According to rSCAN, LiO (P42/mnm) (-0.8% uniaxial strain along [100]) has a theoretical bandgap of 3.98 eV. Measurements on unstrained LiO (P63/mmc) find an optical gap of 3.0 eV (powder, 295 K, UV/Vis diffuse reflectance).
At the r2SCAN+rVV10 level, Bi2SbAsSe2Te4 (#6) shows a theoretical bandgap of 0.43 eV.
According to PBEsol+SOC, VSi5C6 (#156) has a theoretical bandgap of 0.00 eV.
At the r2SCAN+rVV10 level, W3TaSe4Te4 (#25) shows a theoretical bandgap of 0.00 eV.